Computed values

| crystal | symmetry | case | experiment | theory | remark | result |
|---|---|---|---|---|---|---|
| SiO$_{2}$ | - | (001) slab, ≈9-Å-thick layer | - | HSE06@PBE | - | theoretical minimum direct energy gap 5.579 eV |
| C11b NbSi$_{2}$ | - | - | NbSi2 (P6222): band gap = 0 eV (a metal, no gap) | GGA-PBEsol | - | theoretical bandgap 0.0 eV |
| rhombohedral ZrSiC$_{2}$ | R3m | In substitutional on Si, on 1 of 7 sublattice sites | - | DFT-LDA | - | theoretical largest E$_{g}$ near the Fermi energy 1.017 eV; theoretical gap between the highest occupied and lowest unoccupied levels 0.000 eV |
| tetradymite-type Bi$_{2}$Se$_{2}$Te | - | - | Bi2Se2Te (alloy, R-3m): band gap = 0.25 eV (ARPES at 10-80 K) | r2SCAN+D3(BJ) | - | theoretical minimum direct energy gap 0.799 eV |
| beta-Sn3N4 | P63/m | S substituting for N (site 1 of 2), 1 in 16 | - | GGA-PBE | - | theoretical gap between the highest occupied and lowest unoccupied levels 0.000 eV |
| orthorhombic Ga$_{2}$AlAs$_{3}$(010) surface | Imm2 | 12.1 Å thick film | - | HSE06@PBE | - | electron affinity (EA) 4.0 eV |
| MgZnO2 | Cm | (010) surface, 4.9 Å film | - | GGA-PBEsol | - | electron affinity (EA) 3.5 eV |
| monoclinic Ni$_{2}$Al$_{5}$(100) surface | C2/m | 8.9 Å thick film | - | PET-OMat-S (machine-learned potential) | - | surface energy γ 1.1 J/m² |
| tetragonal Th$_{2}$SiGeO$_{8}$ | I$\bar{4}$m2 | - | - | r2SCANh | - | theoretical bandgap 6.0 eV |
| D019 WIr$_{3}$ | - | Ta substitutional on W, on 1 of 6 sublattice sites | - | GGA-PBEsol | - | energy of substitution -1.4 eV |
| 1T-PtSSe | - | free-standing 2D crystal, 2 ML | - | PBE+D3(BJ) | - | energy of cleavage 0.7 J/m² |
| orthorhombic W$_{3}$MoSi$_{8}$(010) surface | Immm | 7.9 Å thick film | - | GGA-PBE | - | DOS within ~0.2 eV of E$_{F}$ 0.631 states/eV per atom |
| CuPt-ordered In$_{2}$PAs(11$\bar{2}$0) surface | - | 6.3 Å thick film | - | r²SCAN | - | surface energy γ 0.7 J/m² |
| orthorhombic GeSiO$_{4}$ | Cmmm | neutral O vacancy (next to 1 Ge and 2 Si), 24-atom supercell at +1.6% (001) epitaxial strain, {001} in tetragonal indexing | - | DFT-LDA | - | theoretical largest E$_{g}$ near the Fermi energy 2.707 eV; theoretical gap between the highest occupied and lowest unoccupied levels 2.707 eV |
| monoclinic Ru$_{3}$IrO$_{8}$ | C2/m | - | - | GGA-PBEsol | - | lattice parameter a 8.933 angstrom; b lattice parameter 6.228 angstrom; lattice parameter c 4.465 angstrom |
| NiAs-type CrTe | P6$_{3}$/mmc | I substitutional on Te, doped with 16.7% iodine | - | GGA-PBEsol | - | DOS within ~0.4 eV of E$_{F}$ 0.672 states/eV per atom; electron spin polarization in an energy window around E$_{F}$ 35.64 %; net spin magnetization integrated over the cell 22.11 Bohr magnetons; largest local magnetic moment (spin contribution) 3.423 Bohr magnetons |
| HfO2 | Pca21 | (100) surface, 5.2 Å film | bulk HfO2 (phase not stated): band gap = 5.8 eV (approximate) | GGA-PBEsol | - | theoretical bandgap 4.1 eV |
| Na2CrO4 | Cmcm | - | - | HSE | doubtful | theoretical largest E$_{g}$ near the Fermi energy 4.152 eV; theoretical gap between the highest occupied and lowest unoccupied levels 4.152 eV |
| cubic Ca$_{2}$Ge | Fm$\bar{3}$m | neutral Ge vacancy, 48-atom simulation cell | - | HSE | doubtful | theoretical largest E$_{g}$ near the Fermi energy 0.480 eV |
| alpha-Cr(111) surface | - | 7.3 Å thick film | Cr (Im-3m): work function = 4.6 eV (average value) | r2SCAN+rVV10 | - | workfunction 4.3 eV |
| monoclinic TiSnS$_{4}$ | Cm | free-standing 2D crystal, 1-layer slab | - | PBE+D3(BJ) | - | average nearest-neighbor distance 2.472 angstrom; thickness d from the bottommost to the topmost atom 2.923 angstrom; lattice parameter a 3.516 angstrom; b lattice parameter 6.221 angstrom |
| Sc3In2Ga3BAl3N12 | P3 | - | - | r²SCAN | - | ΔE$_{f}$ -1.0 eV/atom |
| orthorhombic FeNiB$_{2}$ | Pmn2$_{1}$ | - | - | GGA-PBE | - | atomic volume 8 A^3/atom |
| rhombohedral NaNbO$_{3}$(11$\bar{2}$0) surface | R3c | 8.2 Å thick film | - | PBE0@PBE | - | electron affinity (EA) 3.3 eV |